Q: What does PBE+D3(BJ) give for NbMo2WS8 (P-6m2)?
A: The ΔE_f is -1.0 eV per atom.

Task: estimate the r2SCAN meta-GGA result for MnFe5 (P-3m1, no. 164) ((0001) biaxial strain, ε = +1.5%).
Answer: density of states N(E) averaged over approximately E_F ± 0.2 eV 0.996 states/eV per atom, degree of spin polarisation around E_F -20.32 % and largest on-site spin moment 2.960 μ_B

Task: estimate the SevenNet-0 (machine-learned potential) result for Pt10Zn3Sn3 (Amm2, no. 38) (remark: without LO-TO splitting).
Answer: highest optical phonon frequency at Γ 177 cm⁻¹

Task: estimate the DFT (PBEsol) result for NbRuMo (P3m1, no. 156).
Answer: density of states N(E) averaged over approximately E_F ± 0.2 eV 1.213 states/eV per atom and mean Fermi velocity ⟨v_F⟩ 3.840 10⁵ m/s

Task: estimate the DFT (PBE) result for GaP (P6_3mc, no. 186) (fixed GaAs cell) (remark: without LO-TO splitting).
Answer: highest optical phonon frequency at Γ 300 cm⁻¹
As measured, unstrained GaP (zinc blende, F-43m) has a highest zone-centre phonon of 367 cm⁻¹ (Raman spectroscopy).

Task: estimate the GW (G0W0 from PBE) result for AlNbO4 (Cmmm, no. 65) ((010) biaxial strain, ε = +2.4%).
Answer: calculated VBM–CBM gap 2.9 eV

Task: estimate the DFT-LDA result for Lu2ScAlO6 (P-6m2, no. 187).
Answer: directionally averaged hole effective mass (harmonic mean) 1.304 m_e

Task: estimate the TPSS result for rocksalt YbSe (Fm-3m, no. 225) (under biaxial strain of +3% in the (001) plane, other dimensions fixed) (remark: 4f levels left out).
Answer: E_strain 19.08 meV atom⁻¹ and average in-plane normal stress (+ tensile, − compressive) 4.095 GPa